DFT results

Task: estimate the MS0 result for KC2S2 (space group I4/mmm).
Answer: calculated smallest direct gap 2.162 eV

Q: What does HSE give for BaP (space group C2/m)?
A: The calculated smallest direct gap is 0.414 eV.

Q: What does HSE give for ordered Si0.5Ge0.25Sn0.25 (space group Cm)?
A: The calculated smallest direct gap is 0.573 eV.

Q: What does TASK give for NbOClBr2 (space group C2) (-2.4% uniaxial strain along [100], other dimensions held)?
A: The calculated smallest direct gap is 2.716 eV.

Q: What does SCAN0 give for Li2HfO3 (space group Cmmm)?
A: The calculated smallest direct gap is 7.238 eV.

Q: What does HSE give for ZnHfO3 (space group R-3)?
A: The calculated smallest direct gap is 5.762 eV.

Q: What does WC give for ordered ZnS0.25Se0.75 (space group Cm)?
A: The calculated smallest direct gap is 1.259 eV.

Q: What does HSE give for MgO (space group Fm-3m) (+2% uniaxial strain along [001], other dimensions held)?
A: The calculated smallest direct gap is 6.342 eV.
As measured, unstrained MgO (Fm-3m) has a band gap of 7.8 eV.

Q: What does LDA give for lanthanum copper oxysulfide (LaCuOS) (space group P4/nmm)?
A: The calculated smallest direct gap is 1.498 eV.
In experiments on it, the band gap is 3.14 eV (tetragonal layered LaCuOS-type, powder, optical absorption edge).

Q: What does GW (G₀W₀@HSE06) give for α-SnS (space group Pnma) (remark: doubtful: the result may owe much to the strain of another method's geometry)?
A: The calculated smallest direct gap is 1.799 eV.
Measurements on SnS (Pnma) find a smallest direct gap of 1.33 eV (orthorhombic layered, single crystal, 300 K, spectroscopic ellipsometry).

Q: What does GGA-PBEsol give for RbYF4 (space group P4/mmm)?
A: The calculated smallest direct gap is 6.676 eV.

Q: What does r2SCAN+D3(BJ)-ATM give for AuAgCl6 (space group R-3) (-1.5% biaxial strain in the (0001) plane)?
A: The calculated smallest direct gap is 0.502 eV.

Q: What does r2SCAN+rVV10 give for Ba2ZrSnO6 (space group Fm-3m) (at 3 GPa)?
A: The calculated smallest direct gap is 5.163 eV.
When BaZr0.5Sn0.5O3 (alloy, Pm-3m) at ambient pressure is measured, the band gap is 4.2 eV (UV-vis diffuse reflectance at room temperature).

Q: What does DD-r2SCANH give for TeAsI (space group P63mc)?
A: The calculated smallest direct gap is 1.572 eV.

Q: What does HSE give for Cs2Hg3Ti2S8 (space group P-1)?
A: The calculated smallest direct gap is 3.071 eV.

Task: estimate the B3LYP result for PbBi2S4 (space group R-3m).
Answer: calculated smallest direct gap 1.833 eV

Task: estimate the r²SCAN result for cesium orthoborate (Cs3BO3) (space group P63/m).
Answer: calculated smallest direct gap 1.342 eV

Q: What does PBE0@PBE give for Ba2SbCl (space group R-3m)?
A: The calculated smallest direct gap is 2.182 eV.

Task: estimate the DD-RSH-CAM result for KY2NbO6 (space group R3).
Answer: calculated smallest direct gap 7.029 eV

Task: estimate the r2SCANh result for SbSeCl (space group P63mc).
Answer: calculated smallest direct gap 1.508 eV

Task: estimate the HSE result for ordered Mg0.5Zn0.5Se (space group R-3m) (-1% biaxial strain in the (0001) plane).
Answer: calculated smallest direct gap 1.611 eV

Task: estimate the HSE result for scheelite-type scandium vanadate (space group I41/a) (-1.5% biaxial strain in the (001) plane).
Answer: calculated smallest direct gap 4.030 eV
When unstrained ScVO4 (I41/amd) is measured, the optical gap is 3.49 eV (77 K, lowest band of the luminescence excitation spectrum).

Q: What does HSE06+D3 give for TeBr3 (space group Cm)?
A: The calculated smallest direct gap is 2.933 eV.

Task: estimate the rVV10 result for BaBi2O4 (space group C2/m) (at 6 GPa).
Answer: calculated smallest direct gap 2.189 eV